DFT results

Ag3Cd2 (space group Immm), ε_[001] = -4.5%, uniaxial by HSE06 -> volume per atom 18.6 Å3/atom
RhSbSe (space group P2_13), pressure: 10 GPa by HSE12s -> lowest optical phonon frequency at Γ (imaginary shown as negative) 111.3 1/cm
Fe (space group Fm-3m) by r2SCAN (remark: doubtful) -> D(E) averaged from about 0.2 eV below to about 0.2 eV above E_F 1.595 states/eV per atom, mean Fermi velocity ⟨v_F⟩ 3.787 10⁵ m/s, shear modulus (VRH average) 185.6 GPa, Young's modulus (Voigt–Reuss–Hill average) 465.4 GPa, elastic tensor component C11 456.5 GPa, elastic tensor component C12 244.2 GPa [experiment: Fe (Im-3m): shear modulus 83 GPa (298 K), Young's modulus 197 GPa (298 K)]
BaCd2Cs2Se4 (space group C2/m) by r2SCAN -> lowest optical phonon frequency at Γ (imaginary shown as negative) 35.63 1/cm, ⟨ε_∞⟩ 4.530, directionally averaged long-wavelength refractive index 2.128
NbNi2Si2 (space group I4/mmm) by r2SCAN -> elastic tensor component C33 338.7 GPa, elastic tensor component C44 93.62 GPa, Poisson's ratio (Voigt–Reuss–Hill average) 0.308, isotropic aggregate V_P 6.910 km s⁻¹, transverse sound velocity v_t of the polycrystalline aggregate 3.640 km s⁻¹, Θ_D (elastic) 518.7 K
F4Pd (space group Fdd2), under biaxial strain of +1.6% in the (001) plane by r²SCAN+D3(BJ)-ATM -> volume per atom 12.4 Å3/atom [experiment: unstrained F4Pd (Fdd2): volume 12.57 Å³/atom (diffraction)]
AsBeHZn (space group P3m1) by LDA -> D(E) averaged from about 0.4 eV below to about 0.4 eV above E_F 0.187 states/eV per atom
ordered Cs0.5Rb0.5YSe2 (space group P-6m2) by HSE06 -> volume per atom 31.5 Å3/atom
Ti3Mo2Ni (space group P4/mmm), on the lattice of Ti3Mo2Al by TPSS -> D(E) averaged from about 0.2 eV below to about 0.2 eV above E_F 1.124 states/eV per atom
Cs2I4Te (space group I4/mmm) by r²SCAN+D4 -> directionally averaged hole effective mass (harmonic mean) 4.071 m0
H2La2SSe (space group P-3m1) by vdW-DF3-opt2 -> elastic tensor component C13 45.77 GPa, elastic tensor component C33 126.7 GPa, elastic tensor component C44 56.45 GPa, Poisson's ratio (Voigt–Reuss–Hill average) 0.221, isotropic aggregate V_P 5.115 km s⁻¹, transverse sound velocity v_t of the polycrystalline aggregate 3.062 km s⁻¹
AsF5ORb2 (space group I4mm), under biaxial strain of -1% in the (110) plane by HSE06 -> calculated band gap 5.46 eV
CGe5PbSi (space group Pmm2) by PBEsol -> volume per atom 20.9 Å3/atom
C5NNb2Ta4 (space group Cm) by PBEsol -> volume per atom 11.2 Å3/atom
Cl6LiRbSn (space group P312), pressure: 4 GPa by LDA -> calculated smallest direct gap 2.821 eV
BaINSr (space group P-6m2) by PBEsol -> calculated band gap 1.51 eV
ordered Mg0.25Cd0.25Hg0.5S (space group Cm) by SevenNet-l3i5 (machine-learned potential) -> volume per atom 25.9 Å3/atom
As2BaTe4 (space group R-3m) by rVV10 -> shear modulus (VRH average) 21.65 GPa, Young's modulus (Voigt–Reuss–Hill average) 54.47 GPa, elastic tensor component C11 67.67 GPa, elastic tensor component C12 17.81 GPa, elastic tensor component C13 28.19 GPa, elastic tensor component C33 54.14 GPa
ReRh2 (space group Immm) by PET-OMat-S (machine-learned potential) -> lowest optical phonon frequency at Γ (imaginary shown as negative) 120.3 1/cm
B3PSb2 (space group Cmc2_1) by r2SCAN -> crystallographic density D_x 5.439 g/cm³, nearest-neighbor distance averaged over all atoms 2.061 angstrom, lattice parameter a 10.57 angstrom, length of lattice vector b 6.096 angstrom, cell parameter along the c axis 5.815 angstrom, avg. distance from P to its 4 NNs 1.978 angstrom
Cd2O6PY (space group R-3) by GAM (remark: doubtful: it includes the strain energy of another functional's geometry) -> enthalpy of formation -1.69 eV/atom
In5As2Sb3 (space group R-3m) by HSE06 -> enthalpy of formation -0.03 eV/atom
GeTi (space group P-6m2), in the unit cell of SnGe by HSE06 -> calculated band gap 0.00 eV
BaLa (space group P-6m2) by HSE06 -> D(E) averaged from about 0.2 eV below to about 0.2 eV above E_F 1.693 states/eV per atom, shear modulus (VRH average) 5.53 GPa, Young's modulus (Voigt–Reuss–Hill average) 14.79 GPa, elastic tensor component C11 23.56 GPa, elastic tensor component C12 17.68 GPa, elastic tensor component C13 5.51 GPa
ordered SrAuAs0.75P0.25 (space group Imm2), under biaxial strain of -0.5% in the (001) plane by HSE06 -> volume per atom 26.0 Å3/atom
ordered VSe0.75S1.25 (space group Cm) by vdW-DF2 -> net spin moment 0.28 μB per atom
Al2Cu2Rh (space group P3m1) by PBEsol (remark: without LO-TO splitting) -> top zone-centre optical mode 377 1/cm
LaP2Pt2Sr (space group P-3m1) by HSE06 -> elastic tensor component C33 141.0 GPa, elastic tensor component C44 40.51 GPa, Poisson's ratio (Voigt–Reuss–Hill average) 0.314, isotropic aggregate V_P 4.307 km s⁻¹, transverse sound velocity v_t of the polycrystalline aggregate 2.242 km s⁻¹, Θ_D (elastic) 268.8 K
Pb3SSe2 (space group P-3m1) by PBEsol -> lattice parameter a 4.268 angstrom, cell parameter along the c axis 10.45 angstrom, crystallographic density D_x 8.178 g/cm³, nearest-neighbor distance averaged over all atoms 3.004 angstrom
ordered Sc0.5In0.5N (space group Amm2) by r2SCAN (remark: without LO-TO splitting) -> top zone-centre optical mode 577 1/cm
CuPd4Si3 (space group P4/mmm) by PET-MAD-S 1.6 (machine-learned potential) (remark: without LO-TO splitting) -> top zone-centre optical mode 285 1/cm
BaCoNiP2 (space group I-4m2) by LDA -> D(E) averaged from about 0.2 eV below to about 0.2 eV above E_F 0.954 states/eV per atom, highest spin magnetic moment among all atomic sites 0.000 Bohr magnetons